Cd₂SSe in P4̄m2, +4.5% (001) biaxial strain; Stillinger-Weber (force field); min. optical phonon freq. at Γ (imag. as negative) 114.2 1/cm
KSbO2 in C2/c; GGA-PBEsol; calculated band gap 1.82 eV
W in Im-3m; GGA-PBE; elastic stiffness coefficient c44 143.2 GPa; polycrystalline Poisson's ratio ν (Hill average) 0.290; speed of sound (longitudinal, polycrystalline) 5.161 km/s; speed of sound (shear waves, polycrystal) 2.806 km/s; Debye temperature (elastic) 368.6 K; vs experiment: C44 151 GPa (bcc, single crystal, 298 K), Poisson's ratio 0.28 (polycrystal, 295 K), longitudinal speed of sound 5.18 km/s (ultrasonic), transverse speed of sound 2.9 km/s, Debye temperature 384 K (from elastic constants, T to 0 K)
Co₇Cu₃ in Amm2, uniaxial strain ε = +2% along [010]; GGA-PBEsol; N(E) within ~0.2 eV of EF 0.810 states/eV per atom; spin polarisation near the Fermi level -55.47 %; maximum local spin moment 1.646 μB; energy difference ΔE with respect to the unstrained lattice 3.572 meV per atom; longitudinal stress in uniaxial tension (+) or compression (−) 4.953 GPa
CdZnSe₂ in R3m; MACE-MPA-0+D3(BJ) (machine-learned potential); cell volume per atom 25.7 Å^3/atom
Pt6Ge2Si in P-62m; LDA; cell volume per atom 14.7 Å^3/atom
AuAgAl in R3m; PET-OMAD-S (machine-learned potential); Voigt–Reuss–Hill shear modulus 24.12 GPa; VRH Young's modulus 67.40 GPa; elastic stiffness coefficient c11 123.9 GPa; elastic stiffness coefficient c12 88.18 GPa; elastic stiffness coefficient c13 99.90 GPa; elastic stiffness coefficient c33 194.6 GPa
Mg₄TiSiO₈ in F4̄3m; r²SCAN; hole conductivity effective mass (directional harmonic mean) 2.305 m_e; Voigt–Reuss–Hill shear modulus 100.0 GPa; VRH Young's modulus 252.1 GPa; elastic stiffness coefficient c11 290.9 GPa; elastic stiffness coefficient c12 117.5 GPa